PET-OMat (a learned potential that was trained on PBE), at its own relaxed structure and not DFT's gives SnF4 (I4/mmm) a cell volume per atom of 15 Å3/atom. As measured, it has a volume of 13.01 Å³/atom (diffraction).

RPBE gives CsCl-type TmCd (Pm-3m) a lattice parameter a of 3.744 Å. In the lab, it shows a = 3.663 Å (CsCl type, 298 K).

BEEF-vdW predicts that Ag8GeS6 (Pna21) (remark: it relaxed far from the starting structure) has a formation energy per atom of -0.2 eV atom⁻¹. Experimentally, it has a formation enthalpy of -288 kJ/mol, or -0.199 eV per atom (at 298 K, by electromotive force measurements).

r2SCAN meta-GGA predicts that ZnGd2BaO5 (Pnma) has a lattice parameter a of 12.468 Å, a unit-cell parameter b of 5.768 Å and a c of 7.150 Å. Experiment gives it a = 7.157, b = 12.494, c = 5.774 Å (orthorhombic green phase (BaY2CuO5 type), (Pbnm setting, x-ray powder Rietveld refinement, on the paper's own axes).

r2SCAN meta-GGA gives double perovskite WMgBa2O6 (Fm-3m) (remark: the highest polar mode's) a zone-centre transverse optical phonon frequency of 591 1/cm.

r²SCAN+rVV10 predicts that mullite-type Ga4Bi2O9 has a bulk modulus B of 108 GPa. In the lab, Ga4Bi2O9 (Pbam) shows a bulk modulus of 102 GPa (synchrotron powder XRD in diamond anvil cell).

HISS predicts that Sn2P2Se6 (P21/c) (structure relaxed with r2SCAN+rVV10) has a calculated bandgap of 1.9 eV. As measured, it has a band gap of 1.73 eV (single crystal).

PBE+D3 predicts that NbCuCs2Se4 (Fddd) has a lattice parameter a of 5.759 Å, a unit-cell parameter b of 14.476 Å and a c of 25.153 Å. When it is measured, a = 5.804, b = 14.486, c = 25.418 Å (293 K, diffraction, on the paper's own axes).

G₀W₀@r²SCAN, plus r²SCAN's shift by spin-orbit coupling gives InCsTe2 (C2/c) (structure relaxed with r2SCAN+rVV10) a calculated lowest direct bandgap of 2.62 eV.

optB86b-vdW gives LiLuF4 (I41/a) a polycrystalline shear modulus G of 34.2 GPa, a tensile modulus (isotropic) of 90.8 GPa, an isotropic Poisson's ratio of 0.329, a c11 of 133 GPa, a c12 of 55.4 GPa and a c13 of 64.4 GPa.

BEEF-vdW gives GdCd4O10B3 (Cm) a formation energy per atom of -2.0 eV atom⁻¹.

B3LYP gives antiferroelectric KCN a calculated bandgap of 7.4 eV.